First-principles data

| crystal | space group | theory | result | experimental value |
|---|---|---|---|---|
| Al<sub>2</sub>SiTe | #122 | hybrid DFT (HSE06) | computed lowest direct bandgap 1.59 eV; crystal density 3.30 g/cm3; formation energy with respect to competing phases 36 meV/atom | - |
| KNaS | #62 | hybrid DFT (HSE06) | computed lowest direct bandgap 3.62 eV | - |
| SrLaMnTaO<sub>6</sub> | #7 | r2SCAN+U | computed lowest direct bandgap 3.06 eV | - |
| SrSiN<sub>2</sub> | #14 | hybrid DFT (HSE06) | computed lowest direct bandgap 4.20 eV | optical gap = 4.2 eV (roughly, at an unstated temperature) |
| SrZrSe3 | Pnma | hybrid DFT (HSE06) | computed lowest direct bandgap 0.83 eV; computed fundamental gap including spin–orbit effects 0.78 eV | - |
| BaMg<sub>2</sub>N<sub>2</sub> | #164 | hybrid DFT (HSE06) | computed lowest direct bandgap 2.28 eV | - |
| Sr<sub>3</sub>FeO<sub>6</sub> | #14 | hybrid DFT (HSE06) | computed lowest direct bandgap 0.56 eV | - |
| lutetium oxide (Lu<sub>2</sub>O<sub>3</sub>) | #206 | hybrid DFT (HSE06) | computed lowest direct bandgap 5.36 eV | band gap = 5.8 eV (cubic) |
| Lu<sub>3</sub>AlO<sub>6</sub> | #148 | hybrid DFT (HSE06) | computed lowest direct bandgap 6.31 eV | - |
| rubidium permanganate (RbMnO<sub>4</sub>) | #14 | hybrid DFT (HSE06) | computed lowest direct bandgap 3.28 eV | - |
| Sr<sub>5</sub>Ga<sub>6</sub>O<sub>14</sub> | #14 | hybrid DFT (HSE06) | computed lowest direct bandgap 4.76 eV | - |
| Li2Mn3TiO8 | C2/m | r2SCAN+U | computed lowest direct bandgap 1.39 eV | - |
| Ba2MgC6O6N6 | R-3 | hybrid DFT (HSE06) | computed lowest direct bandgap 5.69 eV | - |
| Rb<sub>3</sub>SbSe<sub>3</sub> | #198 | hybrid DFT (HSE06) | computed lowest direct bandgap 3.17 eV | - |
| Cd2ZnTe2Se | Cmc21 | HSE06+D3 | computed lowest direct bandgap 1.85 eV; computed fundamental gap including spin–orbit effects 1.62 eV; crystal density 5.90 g/cm3; formation energy with respect to competing phases 29 meV/atom | - |
| ZrP<sub>2</sub>Se<sub>6</sub> | #146 | hybrid DFT (HSE06) | computed lowest direct bandgap 2.52 eV | - |